Simulation summary

In the lab, FeSe (P63/mmc) shows a volume of 17.02 Å³/atom (diffraction). DFT (PBEsol) predicts that FeSe in P63/mmc (spins alternating (10-10) planes) has a volume per atom of 15.1 Å³ per atom.
DFT (PBE) predicts that AgYO2 in P-6m2 (started as P-6m2) has a volume per atom of 16.3 Å³ per atom.
DFT-LDA predicts that CoPtNi in Imm2 (-0.75% uniaxial strain along [100]) has a magnetization M of 0.90 Bohr magnetons per atom.
r2SCAN meta-GGA gives Al3Ga3As5Sb in Cm (+2% biaxial strain in the (001) plane) a volume per atom of 24.6 Å³ per atom.